Simulation summary

- UPTe (I4/mmm): MVS magnetic moment 0.6 μB per atom; vs expt.: saturation moment per atom = 0.4567 μB (5 K, spontaneous moment from easy-axis magnetisation)
- RuPt intermetallic (Pmma), fixed FePt cell: DFT (PBEsol) mean distance to the nearest neighbour 2.624 Å, mean distance from the Ru site to its 12 nearest neighbours 2.657 Å
- ordered Cs0.5Rb0.5Ag3Te2 (C2/m), +1.6% strain along [001], no Poisson relaxation: HSE06 hybrid DFT theoretical band gap 2.8 eV
- KTlMnSnI6 (R3): PBEsol+DMFT largest lasting moment of a d shell in the paramagnet 4.862 μB, largest instantaneous moment of a d shell 4.877 μB
- Mo4W5 (C2/m): r2SCAN meta-GGA density of states within about 0.2 eV of the Fermi level 0.475 states/eV per atom
- cesium scandium sulfide (CsScS2) (P6_3/mmc), at p = 0.5 GPa: PET-OMAD-S (machine-learned potential) volume 24 Å³ per atom
- Pb3Be3S2Se4 (Cm), -0.75% uniaxial strain along [010]: DFT (PBEsol) (remark: doubtful) electron effective mass 0.77 electron masses
- Sc3Au5 intermetallic (P4/mmm): DFT (PBEsol) volume 18 Å³ per atom
- AlPO4 (P6422), -1% biaxial strain in the (0001) plane: DFT (PBEsol) (remark: doubtful) hole mass (harmonic mean over directions) 2.983 m_e
- Nb3Mo2VC2N4 (Cm): r2SCAN meta-GGA density of states within about 0.4 eV of the Fermi level 0.391 states/eV per atom
- ordered Ta0.5Nb0.5N (P-3m1): MACE-MPA-0 (machine-learned potential) bulk modulus 406 GPa
- Ag3PO4 (P-43n), +2.25% biaxial strain in the (001) plane: HSE06 hybrid DFT volume 14 Å³ per atom; vs expt.: unstrained Ag3PO4 (P-43n): volume = 13.68 Å³/atom (diffraction)
- KAlO2 (Pbca): DFT-LDA volume 14 Å³ per atom; vs expt.: volume = 14.35 Å³/atom (300 K, diffraction)
- strontium niobium nitride (Sr3NbN3) (Cmcm), fixed Ca3NbN3 cell: DFT (PBEsol) elastic Debye temperature 379.3 K
- Mg3OSe2 (Immm): DFT-LDA electron effective mass 0.17 electron masses
- KB3S5 (P1): PET-OMat-S (machine-learned potential) formation energy -0.6 eV per atom